Simulation summary

* Ti3Co3Ge2Si in P-6, +1% biaxial strain in the (0001) plane: SevenNet-0 (machine-learned potential) volume 13.6 Å³/atom
* NbFe3Li2O8 in Cc: PBE+U largest spin moment on one atom 4.280 μB
* Pb3La in Pm-3m, on the lattice of LaSn3: rev-vdW-DF2 (remark: doubtful) density of states within about 0.2 eV of the Fermi level 0.610 states/eV per atom, mean Fermi velocity 5.761 10⁵ m/s
* CdCu3SnSiO8 in R3m: r²SCAN+D3(BJ)-ATM formation energy -1.40 eV/atom
* Mo4SSe5Te2 in P3m1, P3m1 order with 15% unlike pairs: SevenNet-0 (machine-learned potential) (remark: doubtful: it includes the strain energy of another functional's geometry) energy relative to the P3m1 order with 12% unlike pairs 2.566 meV/atom
* Ga4Na9 in Cmcm, +2% biaxial strain in the (001) plane: r²SCAN lattice constant a 5.446 Å, lattice constant b 9.437 Å, lattice constant c 27.14 Å, density 2.314 g/cm³, mean distance to the nearest neighbour 2.896 Å, shortest distance from Ga to its first shell of neighbours 2.386 Å
* marcasite-type RuTe2 in Pnnm, +1.2% uniaxial strain along [100]: GGA-PBE lowest optical phonon at the zone centre (negative if imaginary) 98.80 cm⁻¹
* Pb2SnSe2Te in I4/mmm: MACE-MPA-0 (machine-learned potential) formation energy -0.48 eV/atom
* WTe2, two-dimensional structure: r²SCAN electron affinity 3.47 eV
* SiO2 in Pccn, -0.8% biaxial strain in the (100) plane: GGA-PBEsol longest distance from Si to its first shell of neighbours 1.627 Å, strain normal to the (100) plane 0.772 %
* B1 ScAs: r²SCAN volume 20.6 Å³/atom [expt.: volume 20.39 Å³/atom (diffraction)]
* Ni2SSe in P3m1: GGA-PBEsol (remark: without LO-TO splitting) highest zone-center phonon 378 cm-1
* ZnSeO3 in Pbca, +2.25% uniaxial strain along [100]: GGA-PBEsol volume 13.6 Å³/atom [expt.: unstrained ZnSeO3 (Pbca): volume 13.40 Å³/atom (diffraction)]
* Hf2ZrSiO8 in P2: GGA-PBE density 7.476 g/cm³, mean distance to the nearest neighbour 1.915 Å, lattice constant a 4.778 Å, lattice constant b 5.545 Å, lattice constant c 5.071 Å, β of the conventional cell 92.26 °
* HfSSe in P3m1: rev-vdW-DF2 lowest optical phonon at the zone centre (negative if imaginary) 106.8 cm⁻¹
* beta-Sn3N4 in P63/m: r²SCAN+rVV10 (remark: doubtful) hole mass (harmonic mean over directions) 2.322 m_e